MACE-MPA-0 (machine-learned potential) predicts that MgCdSn2O6 (space group Cm, #8) has a bulk modulus of 66 GPa. PET-MAD-S 1.6 (machine-learned potential) gives Si4GeC2Sn (space group Pm) a bulk modulus of 109 GPa. PBEsol predicts that Be9Mg2Ga (space group P-62m) has a bulk modulus of 84 GPa. SevenNet-0 (machine-learned potential) gives Zn4ZrP2As2 (space group P4/mmm, #123) a bulk modulus of 75 GPa. PET-OMat-S (machine-learned potential) predicts that In3Al3P3SbAs2 (space group Pm, #6) has a bulk modulus of 58 GPa. rigid-ion Morse (force field) predicts that ordered Sn0.25Si0.75O2 (space group C2, #5) has a bulk modulus of 10 GPa. PBE gives Na2BiSbO4 (space group C2, #5) a bulk modulus of 36 GPa. PET-OMat-S (machine-learned potential) gives Cd2Zn5STe6 (space group R3m, #160) a bulk modulus of 40 GPa. PET-OMAD-S (machine-learned potential) gives In4GaP5 (space group Imm2) a bulk modulus of 67 GPa. MACE-MPA-0+D3(BJ) (machine-learned potential) gives MgSiO3 (space group C2/m, #12) a bulk modulus of 182 GPa. Experimentally, MgSiO3 (orthorhombic perovskite (Pbnm), Pnma) has a bulk modulus of 253 GPa (300 K, Brillouin light scattering). PET-MAD-S 1.6 (machine-learned potential) predicts that GaB3P4 (space group P-43m, #215) has a bulk modulus of 141 GPa. GFN1-xTB (tight binding) gives Ru2O3 (space group C2/c, #15) a bulk modulus of 155 GPa. AM05 predicts that NaAgLi2Se2 (space group P-4m2, #115) has a bulk modulus of 37 GPa. PET-OMat-S (machine-learned potential) predicts that Ga6N5P (space group P3m1, #156) has a bulk modulus of 135 GPa. PET-OMat-S (machine-learned potential) predicts that Rh2CoNi2Al5 (space group C2/m, #12) has a bulk modulus of 170 GPa. PBE gives AgInSn (space group P3m1, #156) a bulk modulus of 49 GPa. PBEsol gives MnFe3 (space group Cmmm, #65) a bulk modulus of 235 GPa. PET-MAD-S 1.6 (machine-learned potential) predicts that Sn2Pb2SeS3 (space group P4/mmm, #123) has a bulk modulus of 54 GPa. MACE-MPA-0 (machine-learned potential) gives Sn2GeC3Si4 (space group Cm) (remark: doubtful: it relaxed to a cell whose proportions differ from the given one's by over 8%) a bulk modulus of 92 GPa. PET-OMAD-S (machine-learned potential) gives TaTiHf4Nb2Si8 (space group Cmmm) a bulk modulus of 145 GPa. Tersoff (force field) predicts that ordered Si0.75Ge0.25 (space group P-4m2, #115) has a bulk modulus of 92 GPa. SevenNet-l3i5 (machine-learned potential) predicts that half-Heusler YPtSb has a bulk modulus of 100 GPa. PBE predicts that Sr6SnPbO2 (space group Fm-3m) has a bulk modulus of 43 GPa. SevenNet-l3i5 (machine-learned potential) predicts that Au2Ag3Pd3In2 (space group Pm) has a bulk modulus of 102 GPa.